DFT results

Cd$_{4}$SeTe$_{3}$ (Cm)
functional: Stillinger-Weber (force field)
V/N: 32.3 Å³/atom

27R-carborundum
functional: PET-MAD-S 1.6 (machine-learned potential)
V/N: 10.4 Å³/atom
measured: volume = 10.34 Å³/atom (27-layer polytype, diffraction)

VCrRu$_{2}$N$_{4}$ (P3m1)
functional: PBEsol
V/N: 8.9 Å³/atom

Mo$_{2}$Re$_{2}$S$_{7}$Se (P3m1)
functional: PBE+D3(BJ)
V/N: 17.3 Å³/atom

Cs2CuF6 (Fm-3m)
functional: MACE-MPA-0 (machine-learned potential)
V/N: 23.1 Å³/atom
measured: volume = 19.41 Å³/atom (diffraction)

TiF$_{2}$Cl$_{2}$ (Cmmm), +1% biaxial strain in the (010) plane
functional: rev-vdW-DF2
V/N: 23.1 Å³/atom

Y$_{2}$AgO$_{4}$ (I4/mmm), at 4 GPa
functional: PBEsol
V/N: 12.7 Å³/atom

B2 LuIr (Pm-3m), -0.5% biaxial strain in the (001) plane
functional: r2SCAN
V/N: 18.6 Å³/atom
measured: unstrained LuIr (Pm-3m): volume = 18.50 Å³/atom (diffraction)

SrNiIn$_{4}$ (Cmcm)
functional: PBE
V/N: 24.2 Å³/atom

Ba3Ti2SnO9 (Amm2)
functional: PBE
V/N: 13.7 Å³/atom

PbSn$_{4}$S$_{5}$ (I4/mmm), +1% uniaxial strain along [110]
functional: MACE-MPA-0 (machine-learned potential)
V/N: 25.7 Å³/atom

monoclinic indium(II) selenide (C2/m)
functional: PBEsol+D3(BJ)
V/N: 23.7 Å³/atom